Compound  Space group  System  Theory  Remark  Result  measured
Nb4AlC2As  P-6m2  neutral As vacancy, 32-atom cell, from the pure elements  HSE06  doubtful: it includes the strain energy of another functional's geometry  E<sub>f</sub> 2.45 eV  -
ReNbS<sub>4</sub>  P-1  2D sheet, 1-layer-thick film  HSEsol  -  calculated VBM–CBM gap 0.59 eV  ReNbS4 (alloy, P-6m2): optical gap 1.03 eV (1 layer, FTIR absorption onset)